Computed values

We ran PBE on vaterite CaCO₃ (Ama2 model) (external pressure of 10 GPa) (remark: without LO-TO splitting) and found that its highest zone-center phonon is 1583 cm-1. As measured, CaCO3 (Pnma) at ambient pressure has a highest zone-centre phonon of 1575 cm⁻¹ (298 K, Raman spectroscopy).

We ran PET-OMAD-S (machine-learned potential) on cubic ordered Al₀.₂₅Ga₀.₇₅P (space group P-43m, cubic) and found that its volume is 20.2 Å³/atom.

When hexagonal CrTe is calculated with r2SCAN (remark: not the ground state), the magnetic moment is 0.00 μB/atom. Experiment gives it a saturation moment per atom of 1.25 μB.

We ran PBE on ZnWO4 (space group P2/c) (+2% uniaxial strain along [010], other dimensions held) (remark: doubtful: the differences between the cells may be largely numerical noise or rounding) and found that its electron effective mass is 1.20 m_e.

When tetragonal Ga₂AlP₃ (space group I-4m2, tetragonal) is calculated with revPBE, the volume is 21.5 Å³/atom.

When orthorhombic ordered W₀.₇₅Mo₀.₂₅S₂ (space group Imm2, orthorhombic) (under biaxial strain of -3% in the (010) plane) is calculated with GFN1-xTB (tight binding), the hole mass (harmonic mean over directions) is 1.113 m_e.

When tetragonal Pb₃S₂Se (space group I4/mmm, tetragonal) (+0.5% axial strain in the [001] direction) is calculated with r2SCAN, the energy relative to the unstrained cell is 0.272 meV/atom and the uniaxial stress, positive in tension is 0.626 GPa.

When 3C-SiC (space group F-43m, cubic) is calculated with PBE, the volume is 10.6 Å³/atom. Experiment gives it a volume of 10.35 Å³/atom (diffraction).

When bcc In is calculated with LDA, the volume is 24.4 Å³/atom. In the lab, In (I4/mmm) shows a volume of 26.02 Å³/atom (diffraction).

We ran PBEsol on orthorhombic PdSi (under biaxial strain of +4.5% in the (010) plane) and found that its volume is 14.7 Å³/atom. In experiments on unstrained PdSi (Pnma), the volume is 14.65 Å³/atom (diffraction).

When orthorhombic HfNb₃S₄O₄ (space group Cmmm, orthorhombic) is calculated with PBE, the density of states within about 0.4 eV of the Fermi level is 0.502 states/eV per atom.

When orthorhombic ordered Sn₀.₅Ge₀.₅O₂ (space group Pmn2₁, orthorhombic) (+4.5% axial strain in the [100] direction) is calculated with rigid-ion Morse (force field), the volume is 10.9 Å³/atom.